Simulation summary

When Cr$_{\mathrm{Mn}}$ in MnPdO$_4$ (P$\bar{1}$, triclinic) (1/6 substitution) is calculated with HISS, the theoretical widest gap near the Fermi level is 2.046 eV, the theoretical gap between filled and empty levels is 2.046 eV, the net spin moment of the cell is 1 μB and the largest spin moment on one atom is 2.690 μB.
We ran r²SCAN+D3(BJ) on Mg$_6$W$_3$O$_{14}$N (Cm, monoclinic) (intermediate defect pair) and found that its theoretical widest gap near the Fermi level is 2.172 eV and its theoretical gap between filled and empty levels is 2.172 eV.
We ran DD-RSH-CAM on neutral Ti$_{\mathrm{i}}$ in ordered Hf$_{0.75}$Ti$_{0.25}$O$_2$ (P$\bar{4}$3m, cubic) (cell size N$_{atoms}$ = 24) and found that its theoretical widest gap near the Fermi level is 3.445 eV and its theoretical gap between filled and empty levels is 1.775 eV.
We ran DD-PBE0 on neutral Vac$_{\mathrm{S}}$ (site 4 of 7) in ordered MoS$_{1.75}$Te$_{0.25}$ (Cm, monoclinic) (cell size N$_{atoms}$ = 24) and found that its theoretical widest gap near the Fermi level is 0.471 eV and its theoretical gap between filled and empty levels is 0.471 eV.
We ran DFT-LDA on Br$_{\mathrm{P}}$ in wurtzite gallium monophosphide (P6$_3$mc, hexagonal) (1/18 substitution) and found that its theoretical widest gap near the Fermi level is 0.902 eV and its theoretical gap between filled and empty levels is 0.000 eV. When GaP (P63mc) is measured, the band gap is 2.19 eV (nanostructure, film, 10 K, photoluminescence excitation).
We ran r²SCAN on neutral Vac$_{\mathrm{Zn}}$ (next to 1 Se and 3 Te) in Zn$_5$SSe$_2$Te$_2$ (Cm, monoclinic) (cell size N$_{atoms}$ = 30) and found that its theoretical widest gap near the Fermi level is 1.487 eV and its theoretical gap between filled and empty levels is 0.000 eV.
We ran r²SCAN on Mg$_4$Zn$_3$O$_7$ (I4/mmm, tetragonal) and found that its theoretical widest gap near the Fermi level is 2.588 eV and its theoretical gap between filled and empty levels is 2.588 eV.
When Ru substituting for Al in delafossite CuAlO2 (R-3m) (1 in 7) is calculated with B1WC, the theoretical widest gap near the Fermi level is 1.810 eV, the theoretical gap between filled and empty levels is 1.810 eV, the net spin moment of the cell is 1 μB and the largest spin moment on one atom is 0.841 μB.
We ran PBEsol+D3 on Al$_{\mathrm{Ge}}$ in Cd$_2$GeAs$_4$ (Pnma, orthorhombic) (1/4 substitution) and found that its theoretical widest gap near the Fermi level is 0.209 eV and its theoretical gap between filled and empty levels is 0.000 eV.
When Zn$_{\mathrm{Cd}}$ in copper cadmium tin sulphide (Cu$_2$CdSnS$_4$) (Pmn2$_1$, orthorhombic) (1/4 substitution) is calculated with GW (G0W0 from r²SCAN) (remark: doubtful), the theoretical widest gap near the Fermi level is 0.373 eV. Experiment gives undoped Cu2CdSnS4 (tetragonal, I-42m) a band gap of 1.39 eV.
We ran r²SCAN0 on Al2GaInN4 (C2/m) and found that its theoretical widest gap near the Fermi level is 4.516 eV and its theoretical gap between filled and empty levels is 4.516 eV.
We ran DD-RSH-CAM on neutral Vac$_{\mathrm{Sn}}$ (site 2 of 2) in HfSnO$_4$ (Pmmm, orthorhombic) (cell size N$_{atoms}$ = 24) (remark: doubtful) and found that its theoretical widest gap near the Fermi level is 0.772 eV.
We ran HSE on Se$_{\mathrm{N}}$ (site 2 of 2) in orthorhombic beryllium silicon nitride (1/32 substitution) and found that its theoretical widest gap near the Fermi level is 3.466 eV, its theoretical gap between filled and empty levels is 2.117 eV, its net spin moment of the cell is 1 μB and its largest spin moment on one atom is 0.106 μB.
We ran HSE on Lu$_{\mathrm{Zr}}$ in monoclinic zirconium oxide (P2$_1$/c, monoclinic) (12.5% Lu doping) and found that its theoretical widest gap near the Fermi level is 5.153 eV and its theoretical gap between filled and empty levels is 0.000 eV. In experiments on undoped ZrO2 (P21/c), the band gap is 5.5 eV.
We ran HSE on a neutral O vacancy (site 1 of 2) in Ca3RuO6 (R-3) (40-atom cell) and found that its theoretical widest gap near the Fermi level is 0.919 eV, its theoretical gap between filled and empty levels is 0.387 eV, its net spin moment of the cell is 10 μB and its largest spin moment on one atom is 1.832 μB.
We ran HISS on MgZn3S2Te2 (P3m1) and found that its theoretical widest gap near the Fermi level is 1.377 eV and its theoretical gap between filled and empty levels is 1.377 eV.
When stannite-type copper zinc tin selenide is calculated with vdW-DF2, the theoretical widest gap near the Fermi level is 0.728 eV and the theoretical gap between filled and empty levels is 0.000 eV. In the lab, Cu2ZnSnSe4 (I-4) shows a band gap of 1.0 eV.
When P$_{\mathrm{Se}}$ (6-fold site) in CsGaSe$_2$ (C2, monoclinic) (1/16 substitution) is calculated with DD-r²SCANH (remark: doubtful), the theoretical widest gap near the Fermi level is 2.757 eV.
When a neutral O interstitial in RbAgPtF6 (P312) (27-atom cell) is calculated with HSE, the theoretical widest gap near the Fermi level is 3.674 eV and the theoretical gap between filled and empty levels is 3.674 eV.
We ran HSE on neutral Vac$_{\mathrm{Ga}}$ (site 2 of 3) in InGa$_3$Al$_3$Sb$_7$ (P1, triclinic) (cell size N$_{atoms}$ = 28) and found that its theoretical widest gap near the Fermi level is 0.624 eV and its theoretical gap between filled and empty levels is 0.000 eV.
We ran WC on Te$_{\mathrm{S}}$ (site 2 of 3) in BeZn$_5$S$_3$Se$_3$ (Cm, monoclinic) (1/9 substitution) and found that its theoretical widest gap near the Fermi level is 1.644 eV and its theoretical gap between filled and empty levels is 1.644 eV.
We ran HSE on neutral Vac$_{\mathrm{P}}$ (site 3 of 3) in GaAlNP (Cm, monoclinic) (cell size N$_{atoms}$ = 36) and found that its theoretical widest gap near the Fermi level is 0.504 eV and its theoretical gap between filled and empty levels is 0.000 eV.
We ran HISS+SOC on a neutral Te-on-S antisite (site 1 of 2) in a sheet of In4S2Se3Te (20-atom cell) and found that its theoretical widest gap near the Fermi level is 0.941 eV and its theoretical gap between filled and empty levels is 0.941 eV.
We ran GAM on S$_{\mathrm{O}}$ (next to 2 Pt) in Ca$_2$PtO$_4$ (Pbam, orthorhombic) (1/16 substitution) and found that its theoretical widest gap near the Fermi level is 0.982 eV and its theoretical gap between filled and empty levels is 0.982 eV.